Simulation summary

Crystal  Symmetry  System  Theory  Remark  V/N [Å3/atom]  observed
vacancy-ordered double perovskite Cs₂SnCl₆  -  -  rVV10  -  30.4  volume = 30.97 Å³/atom (diffraction)
PtAg  Pm  -  RPBE  -  17.0  -
Mg2SnPF3  P4/mmm  -  LDA  -  16.9  -
cubic SrSnO3  Pm-3m  -  PBE  -  13.9  SrSnO3 (Pnma): volume = 13.13 Å³/atom (diffraction)
Ge₂STe  No. 123  under 6 GPa pressure  rVV10  -  22.9  -
Sn₃GeSe₈  No. 10  -  LDA  -  23.9  -
W2S3Se  P-3m1  P-3m1 order with 20% unlike pairs  GFN1-xTB (tight binding)  doubtful: it relaxed to a cell whose proportions differ from the given one's by over 8%  17.4  -
Pt₂Ni₆GeSi₇  No. 6  under 15 GPa pressure  r²SCAN  -  12.0  -
HfW₂TiSi₈  No. 38  -  PBEsol  -  14.4  -
La₂WTe₆  No. 148  under 1.5 GPa pressure  PET-OMat-S (machine-learned potential)  -  30.3  -
AuIn₃  No. 12  (001) in-plane biaxial strain of -0.75%  PET-MAD-S 1.6 (machine-learned potential)  doubtful: it relaxed to a cell whose proportions differ from the given one's by over 8%  24.6  -
In₂Al₃N₅  No. 166  -  r²SCAN  -  10.0  -